DFT results

Formula & Space group & System & Theory & Remark & Theoretical energy gap [eV] & measured \\
\hline
NpSO5 & - & sheet, +1.2% biaxial strain in its plane & HSE06 & - & 3.04 & - \\
orthorhombic CdK2Si & Cmcm, No. 63 & - & HSE06 & - & 0.47 & - \\
trigonal Ti2ReS2Se4 & P3m1, No. 156 & - & TASK & - & 0.00 & - \\
tetragonal AlCdPt6 & P4/mmm, No. 123 & - & HSEsol & - & 0.00 & - \\
Hf2PtSi2 & C2/m & - & LDA & - & 0.00 & - \\
CdHgSSe & P3m1 & -2.4% biaxial strain in the (0001) plane, other dimensions held & PBEsol+D3(BJ) & doubtful: the gap is so narrow that the bands may be crossed or inverted & 0.04 & - \\
Ta2Co2AlSb & I-42d & - & HSE06 & - & 1.36 & - \\
rhombohedral Sn4ZnFe2 & R-3m, No. 166 & - & HSE06 & not the ground state & 0.00 & - \\
tetragonal tellurium(VI) oxide & P-42_1c, No. 114 & - & r2SCAN & - & 0.68 & TeO3 (VF3-type rhombohedral (phase I, beta-TeO3), R-3c): band gap 3.25 eV (powder) \\
Co4ZnAl3 & P4/mmm & on the lattice of Co4ZnGa3 & HSE06 & - & 0.00 & - \\
trigonal AlGa7Se5S3 & P3m1, No. 156 & biaxial ε∥ = +2.25%, (0001) plane & PBE0 & - & 2.32 & - \\
tetragonal Ni4VS4 & I-42m, No. 121 & with the lattice vectors of HfNi4S4 & HSE06 & - & 0.00 & - \\
rhombohedral YNaSSe & R3m, No. 160 & +4.5% [0001]/[1-100] shear strain & DD-r²SCANH & - & 3.39 & - \\
tetragonal Pd12Hf2TiSc & I4/mmm, No. 139 & -0.5% strain applied along the [100] axis & HSE06 & - & 0.00 & - \\
Y3Ir & Cmcm & at 2 GPa & TM & - & 0.00 & Y3Ir (Pnma) at ambient pressure: band gap 0 eV (metallic, no gap) \\
LaYScAlO6 & R3 & +0.8% biaxial strain in the (0001) plane & HSE06 & - & 6.08 & - \\
monoclinic Mn4CaBaP4 & Pm, No. 6 & - & r2SCAN & - & 0.00 & - \\
rhombohedral Mn2Ba6N6O & R-3, No. 148 & - & MS-PBEl & - & 0.00 & - \\
orthorhombic Ga2Ca5P4 & Cmce, No. 64 & 4 GPa & r2SCAN & - & 0.00 & - \\
monoclinic MgSn2O3 & P2_1/m, No. 11 & - & vdW-DF-C09 & - & 0.94 & - \\
rhombohedral AlGa6P6Sb & R3m, No. 160 & - & rSCAN & - & 0.21 & - \\
rhombohedral Ni3Co6MoTi2 & R3m, No. 160 & - & vdW-DF3-opt1 & - & 0.00 & - \\
tetragonal Co4Y2Si3P & P4mm, No. 99 & - & HSE06 & - & 0.00 & - \\
monoclinic ZnSn2BeTe4 & C2/m, No. 12 & - & PBEsol & - & 0.00 & - \\